First-principles data

crystal; space group; case; method; remark; result; lab value
monoclinic Fe2InO4; C2/m, monoclinic; -; r2SCAN; -; incompressibility 171 GPa; -
monoclinic Ba2VO4; P21/c, monoclinic; -; r2SCANh; -; cell volume per atom 17.2 Å³ per atom; -
trigonal SrMg2Sb2; P-3m1, trigonal; -; r2SCAN+rVV10; -; cell volume per atom 30.0 Å³ per atom; volume 29.96 Å³/atom (diffraction)
trigonal PtAg2; P-3m1, trigonal; -; the RPA on formation and cohesion (on r2SCAN's orbitals); -; "cohesive energy in the random-phase approximation 3.70 eV atom⁻¹; formation energy from exact exchange plus RPA correlation (EXX+RPA) -0.008 eV atom⁻¹"; -
triclinic Ca2ZrTiGe2O10; P-1, triclinic; -; G0W0 with the Bethe-Salpeter equation (from r2SCAN); estimated for the indirect exciton, with the direct one at 4.20 eV; calculated G0W0+BSE optical gap 4.11 eV; -
tetragonal HfZn3Ga3; P4/mmm, tetragonal; -; r2SCAN; -; "modulus of rigidity 32 GPa; Young's modulus (Y) 85 GPa"; -
orthorhombic Mn3Ni5; Cmmm, orthorhombic; -; r2SCAN; -; cell volume per atom 11.5 Å³ per atom; -
CoIr; P-6m2; (10-10) surface; r2SCAN; -; surface energy per unit area 2.37 J/m2; -
orthorhombic Ba2CdTe3; Pnma, orthorhombic; -; r2SCAN; -; incompressibility 30 GPa; -
tetragonal SrCeH4; P4/mmm, tetragonal; -; r2SCAN; -; cell volume per atom 15.3 Å³ per atom; -
tetragonal tantalum orthoborate; I41/amd, tetragonal; -; r2SCAN; -; incompressibility 299 GPa; -
orthorhombic Sc6Co2Ge; Immm, orthorhombic; (010) facet, spin-restricted; r2SCAN; -; surface energy per unit area 1.46 J/m2; -
AgGa2Te3I; P1; -; r2SCAN; -; incompressibility 24 GPa; -
hexagonal V5Si3N; P63/mcm, hexagonal; -; r2SCAN+DMFT at 600 K with a fixed double counting, paramagnetic; -; "DMFT bandgap E_g in the PM phase 0.0 eV; DMFT mass enhancement 1.25; coefficient of the T-linear electronic heat capacity per formula unit in DMFT 18.1 mJ/(mol K²); largest instantaneous local magnetic moment along one axis from DMFT 1.80 μB; largest long-lived local moment of the paramagnet along a single axis from dynamical mean-field theory 0.19 μB"; -
triclinic ScSeS; P-1, triclinic; -; r2SCAN+rVV10; -; ΔH_f -1.73 eV atom⁻¹; -
tetragonal MnFe5; P4/mmm, tetragonal; (103) facet; r2SCAN; -; surface energy per unit area 2.38 J/m2; -